DFT results

At the PBE level, ordered In0.6Ga0.4P (space group I-4m2, no. 119) shows a S-wave velocity of the polycrystalline material of 2.905 km s⁻¹ and a Debye temperature (elastic) of 333.0 K. At the PET-MAD-S 1.6+D3(BJ) (machine-learned potential) level, ordered Hf0.5Zr0.5Br2Cl2 (space group P2, no. 3) shows a Voigt–Reuss–Hill shear modulus of 7.37 GPa, a polycrystalline Young's modulus (Hill) of 18.34 GPa, a frequency of the highest optical mode at Γ in the computed cell of 370.3 cm-1, an excess enthalpy over a mechanical mixture of P2 HfZrCl8 and P2 HfZrBr8 of -1.529 meV per atom and a Poisson's ratio (Voigt–Reuss–Hill average) of 0.244. When AgP2 (P21/c) is measured, a = 6.217, b = 5.059, c = 7.806 Å (on the paper's own axes) and the density is 5.01 g/cm³. At the PBEsol level, AgP2 (space group P21/c) shows a lattice parameter a of 6.146 Å, a unit-cell edge length b of 5.025 Å, a unit-cell edge length c of 7.768 Å, a crystal density of 5.131 g/cm^3, an avg. NN distance rNN of 2.285 Å and a cell angle beta (conventional cell) of 113.6 deg. According to rigid-ion Morse (force field), Mg3ZnSn2O8 (space group R-3m) has a volume per atom of 11.5 A^3/atom. According to HSE06@PBE, neutral H at an interstitial site in ordered Sn0.5Si0.5O2 (space group C222_1, no. 20) (24-atom cell) (remark: doubtful) has a computed largest gap near EF of 2.233 eV. At the PBEsol level, the neutral Ag vacancy in Nb3Ag (space group P2/m, no. 10) (32-atom cell, Nb-rich) shows an E_form of 2.41 eV. At the PBE level, Rb2MnHgF6 (space group Fm-3m, no. 225) shows a computed VBM–CBM gap of 1.23 eV. According to MACE-MPA-0 (machine-learned potential), Sb at the Pb position in La5Pb3 (space group P6_3/mcm, no. 193) (1 in 12) has a ΔE_sub of -1.17 eV. At the PBEsol level, B at the N position (next to 6 Zr) in Hf2Zr2CN3 (space group R3m, no. 160) (1 in 12) shows a ΔE_sub of 2.68 eV. At the PBE level, Cd substituting for Sn (3-fold site) in Sn4As3 (space group R-3m) (1 in 16) (remark: doubtful: the average over energy may be far from the value at the Fermi level itself, and can even change the other way) shows a DOS within ~0.4 eV of EF of 0.369 states/eV per atom. At the PBE level, Cl at the C position in B1 hafnium monocarbide (1 in 16) shows a DOS within ~0.4 eV of EF of 0.202 states/eV per atom. At the PBE0@PBE level, the (110) surface of tetragonal silver thiogallate (8.2 Å film) shows a conduction band minimum below the vacuum level of 3.83 eV. At the PBEsol level, the (11-20) surface of LaLuO3 (space group P3m1) (7.5 Å film) shows a γ_surf of 1.12 J/m2. According to PBE, the (11-20) surface of TlGaPAs (space group P3m1, no. 156) (8.2 Å film) has a conduction band minimum below the vacuum level of 4.06 eV. Experimentally, BeO (P63mc) has an electron affinity of 1.5 eV. According to PBE0@PBE, the (10-10) surface of alpha-beryllia (4.7 Å film) has a conduction band minimum below the vacuum level of 0.84 eV. At the LDA level, the (100) surface of WTiO4 (space group I-4m2) (7.8 Å film) (remark: doubtful: it includes the strain energy of another functional's geometry) shows a γ_surf of 1.30 J/m2. At the PBE level, TaSiAs (space group P4/nmm, no. 129) shows a ΔHf of -0.51 eV atom⁻¹. At the BLYP level, the (11-20) surface of yttrium orthoaluminate (YAlO3) (space group R-3c, no. 167) (10.6 Å film) shows a computed minimum direct energy gap of 4.147 eV. Experimentally, Pt (Fm-3m) has a volume of 15.08 Å³/atom (diffraction). According to PBE, Pt (space group Fm-3m) has a volume per atom of 15.6 A^3/atom. At the SevenNet-0 (machine-learned potential) level, Sn3Si2GeO12 (space group P2, no. 3) shows a ΔHf of -1.88 eV atom⁻¹. At the PBEsol level, neutral N at an interstitial site in Na5NiSO2 (space group P4/mmm, no. 123) (36-atom cell) (remark: doubtful) shows a DOS within ~0.4 eV of EF of 0.291 states/eV per atom and a near-EF spin polarization of -67.35 %. According to PBE0@PBE, a thin (110)-oriented layer of cesium chloride (CsCl) (about 8 Å thick, with Rb for the outermost Cs) has a computed VBM–CBM gap of 6.27 eV. According to LDA, a neutral Hg-on-S antisite defect in ordered HgS0.5Se0.5 (space group P-4m2, no. 115) (32-atom cell) has a total magnetic moment per cell of 0.000 Bohr magnetons and a maximum local spin moment of 0.000 Bohr magnetons. At the PBE level, ordered Al0.75In0.25 (space group Pm-3m, no. 221) shows a volume per atom of 19.2 A^3/atom.